Calculated properties

compound	symmetry	case	method	remark	result	observed
rutile tin dioxide	-	P<sub>O</sub> center, 6.25% P	HSE06	-	computed widest gap near the Fermi level 1.453 eV; computed gap between filled and empty levels 1.453 eV; net spin moment of the cell 1 μB; largest spin moment on one atom 0.529 μB	undoped SnO2 (P42/mnm): band gap = 3.6 eV (300 K, optical)
Ta<sub>4</sub>V<sub>4</sub>FeCo<sub>3</sub>	No. 89	-	MACE-MPA-0 (machine-learned potential)	-	formation energy -0.12 eV/atom	-
AlV<sub>3</sub>O<sub>6</sub>	No. 8	-	PBEsol	-	density of states within about 0.4 eV of the Fermi level 0.484 states/eV per atom; spin polarisation near the Fermi level 67.72 %; largest spin moment on one atom 1.773 μB	-
thortveitite-type scandium pyrogermanate	No. 12	Sn<sub>Sc</sub> center, 1 in 6	PBEsol	-	substitution energy 6.22 eV	-
zircon-type ScAsO4	I41/amd	Si substituting for As, 16.7% Si	r2SCAN	-	computed widest gap near the Fermi level 4.269 eV; computed gap between filled and empty levels 0.177 eV	-
V<sub>10</sub>Si<sub>6</sub>C	No. 162	neutral Vac<sub>V</sub> center (site 1 of 3), 34-atom cell, from the pure elements	PBEsol	-	formation energy 2.19 eV	-
Nb<sub>3</sub>Te<sub>4</sub>	No. 176	Br<sub>Te</sub> center (6-fold site), 1 in 16	AM05	doubtful: it includes the strain energy of another functional's geometry	substitution energy 0.49 eV	-
GaAl<sub>5</sub>P<sub>5</sub>As	No. 6	Sn<sub>P</sub> center (site 3 of 5), 1 in 10	r2SCAN	-	lattice constant a 6.727 Å; lattice constant b 3.948 Å; lattice constant c 9.742 Å; mean distance from the doped site to its 4 nearest neighbours 2.587 Å; change in volume per atom 3.244 %	-
RbErO2	R-3m	(11-20) surface, 3.4 Å film	r2SCAN	doubtful: the cell isn't fully relaxed	ionization energy 4.00 eV	-
MnNi2Cu	I4/mmm	(100) surface, 7.2 Å film	r2SCAN	-	density of states within about 0.2 eV of the Fermi level 0.522 states/eV per atom; spin polarisation near the Fermi level -37.17 %; largest spin moment on one atom 4.153 μB	-
SrGa<sub>2</sub>B<sub>2</sub>O<sub>7</sub>	No. 155	Ge<sub>Ga</sub> center, 12.5% Ge	r2SCAN	-	computed widest gap near the Fermi level 3.284 eV; computed gap between filled and empty levels 0.508 eV	-
A15 V<sub>3</sub>Sn	-	As<sub>Sn</sub> center, 1 in 8	PBEsol	-	substitution energy -1.56 eV	-
TiMoAl<sub>6</sub>	No. 123	-	r2SCAN	-	lattice constant a 3.794 Å; lattice constant c 8.413 Å	-
Co<sub>3</sub>Ga	-	thin (100)-oriented layer, about 7 Å thick, with Sn for the outermost Ga	HSE06	-	density of states within about 0.2 eV of the Fermi level 0.236 states/eV per atom; spin polarisation near the Fermi level -13.84 %; largest spin moment on one atom 1.890 μB	-
Na<sub>4</sub>AgCl<sub>5</sub>	No. 12	Te<sub>Cl</sub> center (site 2 of 3), 1 in 15	SevenNet-0+D3(BJ) (machine-learned potential)	-	substitution energy 3.66 eV	-
Tl<sub>2</sub>CSe<sub>3</sub>	No. 15	-	PET-OMat-S (machine-learned potential)	doubtful: it relaxed to a cell whose proportions differ from the given one's by over 8%	volume 31.2 Å³/atom	-
ZrIrGa<sub>5</sub>	No. 123	neutral Ir<sub>Ga</sub> center (12-fold site), 28-atom cell, from the pure elements	PET-OMat-S (machine-learned potential)	-	formation energy -1.32 eV	-
Sc2SbO2	I4/mmm	Bi substituting for Sb, 1 in 5	HSE06	-	density of states within about 0.4 eV of the Fermi level 0.112 states/eV per atom	-
(010) BiGaO<sub>3</sub> surface	No. 26	5.9 Å film	PBEsol	-	electron affinity 3.51 eV	-
MoPAs	No. 12	Te<sub>P</sub> center, 1 in 12	AM05	doubtful: it includes the strain energy of another functional's geometry	substitution energy 1.78 eV	-
Sc<sub>2</sub>SiGeO<sub>7</sub>	No. 74	-	PBEsol	doubtful: two programs disagree under PBEsol	median energy of the optical transitions 8.255 eV	-
Sc<sub>6</sub>PdSi<sub>2</sub>	No. 189	-	HSE06	-	computed band gap 0.00 eV	-
(11-20) VCo<sub>2</sub>NiSi<sub>5</sub> surface	No. 156	7.5 Å film	r2SCAN	-	mean distance to the nearest neighbour 2.284 Å; distance between the film's outermost nuclei 5.809 Å; shortest distance between two atoms 2.251 Å	-
(11-20) ruthenium surface	No. 166	4.0 Å film	r2SCAN	-	work function 4.34 eV	Ru (hcp, P63/mmc): work function = 4.71 eV (298 K)
Al2GeO5	Cmcm	-	HSE06+BSE	-	refractive index at 589 nm with excitons 1.841	-
(100) VBiO<sub>3</sub> surface	No. 62	11.2 Å film	HSE12	-	net magnetic moment 0.40 μB/atom	-
NiBi<sub>2</sub>O<sub>6</sub>	No. 58	neutral V<sub>O</sub> center (site 1 of 2), 36-atom cell, from the pure elements	HSE06	doubtful: it includes the strain energy of another functional's geometry	formation energy 0.08 eV	-
HfTiSi	-	thin (101)-oriented layer, about 10 Å thick (on the ordered crystal's own axes)	LDA	-	density of states within about 0.2 eV of the Fermi level 1.171 states/eV per atom	-
Cu<sub>2</sub>Sb<sub>2</sub>S<sub>5</sub>	-	2D sheet	N12	-	density of states within about 0.4 eV of the Fermi level 0.587 states/eV per atom	-
(11-20) RaCd<sub>2</sub>P<sub>2</sub> surface	No. 164	8.8 Å film	N12-SX	-	computed smallest direct gap 1.314 eV	-
RuPt<sub>2</sub>Ni<sub>2</sub>Al<sub>5</sub>	No. 99	neutral V<sub>Pt</sub> center (next to 8 Al, 1 Ni, 4 Pt and 1 Ru), 40-atom cell	HSE06	-	density of states within about 0.4 eV of the Fermi level 0.294 states/eV per atom	-
Ni<sub>6</sub>Co<sub>8</sub>AlRu	No. 139	-	PET-OMat-S (machine-learned potential)	-	formation energy -0.02 eV/atom	-